Computed values

Formula	Symmetry	System	Theory	Mean atomic volume [Å³/atom]	observed
wurtzite InN	P63mc	-0.75% uniaxial strain along [1-100]	GFN1-xTB (tight binding)	17.4	unstrained InN (P63mc): volume = 15.39 Å³/atom (diffraction)
PtHfSi2	Pmn2_1	-1.2% isotropic strain within the (001) plane	PET-OMAD-S (machine-learned potential)	15.0	-
Pb8C7Ge	P3m1	pressure: 2 GPa	rev-vdW-DF2	19.8	-
SnSi4C2Ge3	Cm	-2% isotropic strain within the (001) plane	GFN1-xTB (tight binding)	17.8	-
FeLaSi	P4/nmm	-3% uniaxial deformation along [001]	SevenNet-0 (machine-learned potential)	19.8	-
Co2NiAgAl4	Pmmm	-	DFT (PBEsol)	12.5	-
VScC2	R-3m	-2.4% isotropic strain within the (10-10) plane	PET-OMat-S (machine-learned potential)	10.2	-
Ta	Im-3m	-	DFT (PBEsol)	17.7	volume = 18.06 Å³/atom (diffraction)